First-principles data

formula	symmetry	expt.	method	remark	result
MnSiO₃	Pbcn, No. 60	-	r²SCAN+U	-	largest atomic moment 4.23 μB; magnetisation 0.00 T; lead of parallel spins over the best other order -9 meV per magnetic atom
La₂ZrZn₉	R3m, No. 160	-	r²SCAN	the magnetic order is undecided	largest atomic moment 0.80 μB; magnetisation 0.00 T; size of the spin polarisation at Fermi level 0.0 %; lead of parallel spins over the best other order 0.0 meV per magnetic atom
SrMoF₆	Fm3̄m, No. 225	-	r²SCAN	-	largest atomic moment 1.08 μB; magnetisation 0.00 T; lead of parallel spins over the best other order -1 meV per magnetic atom
BaCrF4	I4/mcm	-	r²SCAN+U	the magnetic order is undecided	largest atomic moment 3.04 μB; magnetisation 0.46 T; lead of parallel spins over the best other order 0.0 meV per magnetic atom
UAsSe	P4/nmm, No. 129	ordered moment 1.5 μB (ZrSiS type, for U), saturation moment per atom 0.43 μB (4.2 K, spontaneous moment from easy-axis magnetisation)	GGA-PBE	-	largest atomic moment 2.18 μB; magnetisation 0.42 T; size of the spin polarisation at Fermi level 88 %; lead of parallel spins over the best other order 15 meV per magnetic atom
Th₂Co₁₁Ni₆	R3̄m, No. 166	-	r²SCAN	-	largest atomic moment 1.89 μB; magnetisation 0.97 T; size of the spin polarisation at Fermi level 59 %; lead of parallel spins over the best other order 82 meV per magnetic atom
Cs₂Mn₃Br₈	P3̄m1, No. 164	-	r²SCAN+U	the magnetic order is undecided	largest atomic moment 4.54 μB; magnetisation 0.11 T; lead of parallel spins over the best other order -19 meV per magnetic atom
CeRuCuP₂	P4/nmm, No. 129	-	r²SCAN	-	largest atomic moment 0.91 μB; magnetisation 0.14 T; size of the spin polarisation at Fermi level 40 %
LiV₂F₇	Immm, No. 71	-	r²SCAN+rVV10	the magnetic order is undecided	largest atomic moment 1.56 μB; magnetisation 0.46 T; lead of parallel spins over the best other order 1 meV per magnetic atom
KFeVO₄	Cc, No. 9	-	r²SCAN+U	-	largest atomic moment 3.29 μB; magnetisation 0.00 T; lead of parallel spins over the best other order -6 meV per magnetic atom
Na₃MoCl₆	P3̄1c, No. 163	-	r²SCAN+U+rVV10	the magnetic order is undecided	largest atomic moment 2.17 μB; magnetisation 0.14 T; lead of parallel spins over the best other order 0.0 meV per magnetic atom
PbFeO2	Imma	-	r²SCAN+U	-	largest atomic moment 3.41 μB; magnetisation 0.00 T; lead of parallel spins over the best other order -59 meV per magnetic atom
Eu2PBr	R-3m	-	r²SCAN+rVV10	-	largest atomic moment 6.80 μB; magnetisation 1.44 T; size of the spin polarisation at Fermi level 96 %; lead of parallel spins over the best other order 5 meV per magnetic atom
Ca₂MnTaO₆	P2₁/c, No. 14	-	GGA-PBE	-	largest atomic moment 3.13 μB; magnetisation 0.00 T; size of the spin polarisation at Fermi level 0.0 %; lead of parallel spins over the best other order -7 meV per magnetic atom
Fe2VS4	Pc	-	r²SCAN+rVV10	-	largest atomic moment 3.43 μB; magnetisation 0.00 T; lead of parallel spins over the best other order -215 meV per magnetic atom
Gd₂CdSb₄	P4̄m2, No. 115	-	r²SCAN	-	largest atomic moment 7.10 μB; magnetisation 0.00 T; size of the spin polarisation at Fermi level 0.0 %; lead of parallel spins over the best other order -8 meV per magnetic atom
Li₅Fe₂O₇	P1̄, No. 2	-	r²SCAN+U	-	largest atomic moment 3.26 μB; magnetisation 0.00 T; lead of parallel spins over the best other order -28 meV per magnetic atom
NaSrRu2O6	I4/mmm	-	r²SCAN	-	largest atomic moment 1.33 μB; magnetisation 0.50 T; size of the spin polarisation at Fermi level 86 %; lead of parallel spins over the best other order 49 meV per magnetic atom
WMn₅B₄	P4₁2₁2, No. 92	-	r²SCAN	-	largest atomic moment 2.31 μB; magnetisation 1.28 T; size of the spin polarisation at Fermi level 34 %; lead of parallel spins over the best other order 78 meV per magnetic atom
UPtAs	P6₃/mmc, No. 194	-	BEEF-vdW	the magnetic order is undecided	largest atomic moment 2.56 μB; magnetisation 0.51 T; size of the spin polarisation at Fermi level 75 %; lead of parallel spins over the best other order 2 meV per magnetic atom
La₂CeAs₃	P3̄m1, No. 164	-	HSE	-	largest atomic moment 1.00 μB; magnetisation 0.07 T
CrF₃	R3̄c, No. 167	ordered moment 3 μB (rhombohedral VF3 type, for Cr, neutron diffraction)	r²SCAN+U	-	largest atomic moment 2.40 μB; magnetisation 0.00 T; lead of parallel spins over the best other order -7 meV per magnetic atom
Ag₂P₂O₇	C2/m, No. 12	-	r²SCAN	-	largest atomic moment 0.43 μB; magnetisation 0.00 T; lead of parallel spins over the best other order -53.8 meV per magnetic atom
Fe₂VS₃	C2/c, No. 15	-	r²SCAN	-	largest atomic moment 3.23 μB; magnetisation 0.00 T; size of the spin polarisation at Fermi level 0.0 %; lead of parallel spins over the best other order -145 meV per magnetic atom